DFT results

compound & symmetry & system & functional & remark & average volume per atom [Å^3/atom] & lab value \\
\hline
orthorhombic Ta₅Cu & Cmmm, #65 & - & r2SCAN meta-GGA & - & 17.1 & - \\
orthorhombic ordered Mg₀.₅Hg₀.₅Te & Pmn2₁, #31 & - & r2SCAN meta-GGA & - & 32.1 & - \\
cubic HfRu₂In & Fm3̄m, #225 & - & DFT (PBEsol) & - & 16.3 & - \\
hexagonal BaHSI & P6₃mc, #186 & - & DFT (PBEsol) & - & 32.3 & - \\
tetragonal BePbSb₂ & I4̄2d, #122 & +2% (100) biaxial strain & HSE06 hybrid DFT & - & 29.6 & - \\
Ni4ZnAs3 & P-6m2 & - & r2SCAN meta-GGA & - & 13.9 & - \\
cubic PtAlSn & F4̄3m, #216 & - & HSE06 hybrid DFT & - & 19.4 & - \\
triclinic Bi₅SbWO₁₂ & P1, #1 & +4.5% (010) biaxial strain & CHGNet 0.3.0 (machine-learned potential) & - & 16.8 & - \\
orthorhombic Ru₅Ga & Cmmm, #65 & - & N12 & - & 13.7 & - \\
L12 Pt₃Ga & - & - & LAK & - & 15.5 & Pt3Ga (P4/mbm): volume 14.76 Å³/atom (diffraction) \\
tetragonal IrPd₃Cu₄ & P4/mmm, #123 & - & r2SCAN meta-GGA & - & 13.2 & - \\
tetragonal NbAu₄ & I4/m, #87 & - & PET-OMat-S (machine-learned potential) & - & 17.8 & - \\
orthorhombic SiSe₂ & Ibam, #72 & - & r2SCAN+D3(BJ) & - & 28.0 & volume 28.25 Å³/atom (diffraction) \\
monoclinic Hf₃TaSe₆Te₂ & P2/m, #10 & - & rVV10 & - & 26.4 & - \\
Ga2CrN3 & C2/m & - & r2SCAN meta-GGA & - & 9.3 & - \\
tetragonal CaSn₄ & I4/mmm, #139 & - & PBEsol+D3 & - & 28.9 & - \\
In5As4Sb & I-4 & - & PBEsol+D3(BJ) & - & 29.0 & - \\
hexagonal Zr₃IrRh₂Zn₃ & P6̄2m, #189 & - & BEEF-vdW & - & 17.2 & - \\
monoclinic Cs₂Cd₂SPo₂ & C2/m, #12 & [001] axis strained uniaxially by +3% & HSE06 hybrid DFT & - & 40.8 & - \\
orthorhombic SnSe & Fmm2, #42 & at a pressure of 1 GPa & DFT-LDA & - & 25.9 & SnSe (Fm-3m) at ambient pressure: volume 27.27 Å³/atom (diffraction) \\
hexagonal Li₃Zn & P6̄m2, #187 & - & MACE-MPA-0 (machine-learned potential) & - & 17.4 & - \\
trigonal GeH & P3̄m1, #164 & - & r2SCAN+rVV10 & - & 17.0 & - \\
Ti2Ag3 & C2/m & - & DFT (PBEsol) & - & 16.5 & - \\
cubic ordered Sn₀.₃₇₅Si₀.₆₂₅ & P4̄3m, #215 & - & r2SCAN meta-GGA & - & 25.3 & - \\
trigonal YbIn₂Sb₂ & P3̄m1, #164 & - & rVV10 & doubtful: it relaxed to a cell whose proportions differ from the given one's by over 8% & 32.8 & - \\
orthorhombic Cs₂SnBrCl₃I₂ & Fmm2, #42 & - & HSE06 hybrid DFT & - & 39.4 & - \\
tetragonal PH₄Br & P4/nmm, #129 & - & DFT-LDA & - & 11.5 & - \\
tetragonal Mn₂RuGa₃ & P4/mmm, #123 & - & DFT (PBEsol) & doubtful: it relaxed to a cell whose proportions differ from the given one's by over 8% & 12.8 & - \\
triclinic Al₄S₄BrClI₂ & P1, #1 & - & HSE06+D3(BJ) & - & 26.4 & - \\
Zr2S3Te & P3m1 & +1% biaxial strain in the (0001) plane & rVV10 & - & 25.4 & - \\
cubic MgY₃N & Pm3̄m, #221 & - & optB86b-vdW & - & 22.7 & - \\
orthorhombic Hf₃InN & Pmmm, #47 & - & WC & - & 17.7 & - \\